Computed values

Compound & Space group & System & experiment & Method & Calculated band gap [eV] \\
\hline
orthorhombic Cd2SeS & Pmn21 & (001) biaxial strain, ε = +1.5% & - & PBE & 0.67 \\
cubic LiK3O2 & Pn-3m & - & - & rSCAN & 1.97 \\
wurtzite lithium chloride & - & +0.8% strain applied along the [0001] axis & unstrained LiCl (Fm-3m): band gap = 9.4 eV & PBE0 & 8.04 \\
sphalerite zinc(II) selenide & - & (001) biaxial strain, ε = +1.5% & unstrained ZnSe (F-43m): band gap = 2.8 eV (0 K) & GW (G0W0@PBE) & 2.24 \\